{"compound": "2H-SiC", "space_group": "P63mc", "system": "-1% biaxial strain in the (0001) plane", "method": "Tersoff (force field)", "volume [A^3/atom]": 10, "lab value": "unstrained SiC (P63mc): volume = 10.34 Å³/atom (diffraction)"}
{"compound": "Ba2TiSnO6", "space_group": "Pmm2", "system": "pressure: 6 GPa", "method": "PET-MAD-S 1.6+D3(BJ) (machine-learned potential)", "volume [A^3/atom]": 13}
{"compound": "Ba2Zr6BCl17", "space_group": "I4/m", "system": "(110) in-plane biaxial strain of +1.2%", "method": "PET-MAD-S 1.6 (machine-learned potential)", "volume [A^3/atom]": 27, "lab value": "unstrained Ba2Zr6BCl17 (I4/m): volume = 25.01 Å³/atom (diffraction)"}
{"compound": "Sr2CP2Cl2", "space_group": "C2/m", "system": "(001) in-plane biaxial strain of -3%", "method": "PW91", "volume [A^3/atom]": 27}
{"compound": "ordered Sn0.1Ge0.2Si0.7", "space_group": "R3m", "system": "(0001) in-plane biaxial strain of +0.75%", "method": "DFT (PBE)", "volume [A^3/atom]": 23}
{"compound": "FeZn13", "space_group": "C2/m", "method": "DFT (PBE)", "volume [A^3/atom]": 15, "lab value": "volume = 14.66 Å³/atom (293 K, diffraction)"}
{"compound": "ordered Si0.5Sn0.5", "space_group": "Fm-3m", "method": "GFN1-xTB (tight binding)", "volume [A^3/atom]": 20}
{"compound": "ordered Hf0.25Zr0.5Ti0.25S2", "space_group": "P-42m", "method": "MACE-MPA-0 (machine-learned potential)", "volume [A^3/atom]": 20}
{"compound": "BaSrHfTiO6", "space_group": "Cm", "system": "-1% uniaxial strain along [001]", "method": "PET-MAD-S 1.6 (machine-learned potential)", "volume [A^3/atom]": 13}
{"compound": "Ru2Co3Si10", "space_group": "I4/mmm", "method": "DFT-LDA", "volume [A^3/atom]": 13}
{"compound": "wurtzite-derived MgGeN2", "method": "DFT-LDA", "volume [A^3/atom]": 11}
{"compound": "KLiSe", "space_group": "P4/nmm", "system": "ε_[100] = +0.8%, uniaxial", "method": "PET-OMat-S (machine-learned potential)", "volume [A^3/atom]": 25, "lab value": "unstrained KLiSe (P4/nmm): volume = 24.62 Å³/atom (diffraction)"}
{"compound": "chalcopyrite AgAlSe2", "space_group": "I-42d", "method": "MACE-MPA-0 (machine-learned potential)", "volume [A^3/atom]": 25, "lab value": "volume = 23.83 Å³/atom (diffraction)"}
{"compound": "Pb2P2O7", "space_group": "P21/c", "system": "+4.5% biaxial strain in the (001) plane", "method": "DFT (PBEsol)", "volume [A^3/atom]": 17, "lab value": "unstrained Pb2P2O7 (P-1): volume = 13.86 Å³/atom (diffraction)"}
{"compound": "γ-TiCu", "space_group": "P4/nmm", "system": "at 20 GPa", "method": "PET-MAD-S 1.6 (machine-learned potential)", "volume [A^3/atom]": 13, "lab value": "TiCu (P4/nmm) at ambient pressure: volume = 14.22 Å³/atom (diffraction)"}
{"compound": "Mg6WTeO12", "space_group": "R-3", "method": "r2SCAN meta-GGA", "volume [A^3/atom]": 11}
{"compound": "Sr2MnCoO6", "space_group": "P4/mmm", "system": "-2.4% biaxial strain in the (100) plane", "method": "DFT-LDA", "volume [A^3/atom]": 10}
{"compound": "CdHgPBr", "space_group": "Pmm2", "system": "pressure: 8 GPa", "method": "DFT (PBEsol)", "volume [A^3/atom]": 24}
{"compound": "FeCo", "space_group": "Pm-3m", "method": "r2SCAN meta-GGA", "volume [A^3/atom]": 11, "lab value": "volume = 11.66 Å³/atom (diffraction)"}
{"compound": "α-SnO", "space_group": "P4/nmm", "system": "-3.6% biaxial strain in the (001) plane", "method": "PBE+D3", "volume [A^3/atom]": 17, "lab value": "unstrained SnO (P4/nmm): volume = 17.46 Å³/atom (diffraction)"}
{"compound": "ordered Sn0.2Si0.8C", "space_group": "Imm2", "system": "pressure: 4 GPa", "method": "DFT (PBEsol)", "volume [A^3/atom]": 11}
{"compound": "HfCoNi2Si4", "space_group": "Pm", "method": "DFT (PBEsol)", "volume [A^3/atom]": 13}
{"compound": "La2PbGeO6", "space_group": "P4/mmm", "method": "DFT (PBEsol)", "volume [A^3/atom]": 14}
{"compound": "MnMoP2", "space_group": "P-3m1", "method": "PET-OMat-S (machine-learned potential)", "volume [A^3/atom]": 14}